{"compound": "GaAl2N3", "space_group": "Cm, no. 8", "lab value": "GaAl2N3 (alloy, P63mc): band gap = 4.87 eV (film, optical transmittance and reflectance)", "method": "LDA", "calculated largest energy gap near the Fermi level [eV]": 3.235, "calculated HOMO-LUMO energy gap ΔE_HL [eV]": 3.235}